DFT results

With PBE0, we obtain for CdMnS2 in Pmm2 (remark: not the ground state) a V/N of 24.0 Å^3/atom.
With PET-OMAD-S (machine-learned potential), we obtain for K$_2$PdBr$_4$ in I4/mmm a V/N of 33.2 Å^3/atom. Experiment gives K2PdBr4 (P4/mmm) a volume of 33.79 Å³/atom (diffraction).
Calculations on MgYAuGa in F$\bar{4}$3m (-1% strain applied along the [110] axis) with PBEsol yield a lowest zone-center optical phonon frequency (negative if imaginary) of 85.53 1/cm.
Calculations on Ag2CdSiSSe3 in Cm (+1% biaxial strain in the (001) plane) with HSE12 (remark: without LO-TO splitting) yield a highest-frequency Γ mode without LO–TO splitting of 483 1/cm.
With r2SCAN, we obtain for FeB-type MnB in Pnma (ε$_{biax}$ = +2% in the (100) plane) a lattice constant a of 5.397 Å, a b of 3.016 Å, a unit-cell parameter c of 4.189 Å, a crystal density of 6.405 g/cm3, a mean nearest-neighbour distance of 1.998 Å and a shortest Mn–neighbor distance in the first coordination shell of 2.174 Å. When MnB (Pnma) is measured, a = 5.563, b = 2.977, c = 4.147 Å (300 K, diffraction, on the paper's own axes). When unstrained MnB (Pnma) is measured, the density is 6.2 g/cm³ (288 K).
Calculations on LiCuP$_2$ in C2/m with PBEsol yield a lowest zone-center optical phonon frequency (negative if imaginary) of 83.68 1/cm.
Calculations on CaZnO2 in Cmcm with B1WC yield a theoretical energy band gap of 3.66 eV.
Calculations on Ti$_2$Cd in C2/m with MS-B86bl (remark: doubtful: the average over energy may be far from the value at the Fermi level itself, and can even change the other way) yield an average DOS within approximately ±0.4 eV of the Fermi level of 0.791 states/eV per atom.
Calculations on NbRe$_3$ in P4$_2$/mmc with r2SCAN yield an average DOS within approximately ±0.2 eV of the Fermi level of 0.820 states/eV per atom.
Calculations on AuCu in Pm$\bar{3}$m with LAK yield a theoretical energy band gap of 0.00 eV.
With PBEsol, we obtain for HfZrO$_4$ in Pmn2$_1$ a lattice constant a of 3.306 Å, a b of 5.539 Å, a unit-cell parameter c of 6.463 Å, a crystal density of 9.362 g/cm3 and a mean nearest-neighbour distance of 2.138 Å.
With HSE06, we obtain for RbLiWO$_4$ in I$\bar{4}$ (-3.6% strain applied along the [001] axis) a lattice constant a of 5.840 Å, a unit-cell parameter c of 7.737 Å, a crystal density of 4.282 g/cm3, a mean nearest-neighbour distance of 1.970 Å, a shortest Rb–neighbor distance in the first coordination shell of 3.003 Å and a longest center-to-vertex distance in the Rb coordination polyhedron of 3.503 Å.